Computed values

| Compound | Space group | Case | observed | Functional | Remark | Result |
|---|---|---|---|---|---|---|
| wurtzite InAs | P63mc | +2.25% shear strain between [0001] and [1-100] | InAs (wurtzite, P63mc): band gap 0.48 eV (nanostructure, 10 K, polarized photocurrent spectroscopy) | r2SCAN0 | - | calculated band gap 1.42 eV |
| Sn₂CoMgO₆ | R3 | - | - | hybrid DFT (HSE06) | - | mean electron effective mass 0.30 m_e |
| Cr₃Mn₃Ge₂ | R32 | - | - | DFT (r2SCAN) | - | density of states within about 0.2 eV of the Fermi level 1.009 states/eV per atom |
| Na3TaO4 | I-42m | - | - | MACE-MPA-0 (machine-learned potential) | without LO-TO splitting | highest zone-center phonon frequency 790 cm-1 |
| Bi₂BaO₄ | R3̄m | - | - | r2SCAN+D3(BJ) | - | bulk modulus 58 GPa |
| ordered K₀.₅Na₀.₅TlCl₄ | I4̄ | uniaxial strain ∥ [100]: -3% | - | DFT-PBEsol | - | volume 27.9 Å³/atom |
| HfSe₂ | Pca2₁ | - | - | DFT-PBEsol | - | volume 22.1 Å³/atom |
| VFeAs2 | Pmc21 | spins 90° spiral | - | DFT (LDA) | - | net magnetic moment 0.00 μB/atom |